Computed values

Task: estimate the hybrid DFT (HSE06) result for HgZrS2 in P-1.
Answer: computed bandgap 0.00 eV

Q: What does DFT (PBEsol) give for a (10-10) slab of VGe2 in P6222?
A: The γ_surf is 1.63 J/m².

Q: What does DFT (r2SCAN) give for MoY6O12 in R-3 (elements: metals)?
A: The formation energy E_f of the most favorable swap defect between two different elements is 1.56 eV.

Task: estimate the r2SCAN+rVV10 result for CuBiP2Te6 in R-3.
Answer: cell volume per atom 30.7 Å³ per atom

Q: What does DFT (r2SCAN) give for CaB2C6 in Cmmm?
A: The elastic shear modulus is 84 GPa and the tensile modulus is 210 GPa.

Q: What does DFT (r2SCAN) give for the (032) surface of Ag2CdSiTe4 in Pc?
A: The γ_surf is 0.25 J/m².

Q: What does DFT-LDA give for MoTaN in P4/nmm?
A: The cell volume per atom is 11.9 Å³ per atom.
Measurements on it find a volume of 12.34 Å³/atom (diffraction).

Q: What does DFT (r2SCAN) give for Ga2Mn5Si in I4/mmm?
A: The crystal density is 7.17 g/cm^3, the decomposition energy ΔE_d (compound minus competing phases) is 48 meV/atom, the cohesive energy of the solid is 3.53 eV/atom and the total DOS at the Fermi energy is 0.44 per eV per atom.

Q: What does r2SCANh give for Zn4Hg4Mg7GeS16 in I-4?
A: The computed E_g (with SOC) is 1.21 eV, the crystal density is 4.14 g/cm^3 and the decomposition energy ΔE_d (compound minus competing phases) is 76 meV/atom.

Q: What does DFT (r2SCAN) give for ordered Mg0.8Zn0.2O in I4/m?
A: The net spin moment is 0.00 μ_B/atom.

Q: What does DFT (r2SCAN) give for Fe3Tc7 in P21?
A: The ΔH_f is 0.09 eV/atom.

Q: What does r2SCAN+rVV10 give for SrZrSi2O7 in P21/c?
A: The crystal density is 3.95 g/cm^3, the decomposition energy ΔE_d (compound minus competing phases) is 16 meV/atom and the cohesive energy of the solid is 6.80 eV/atom.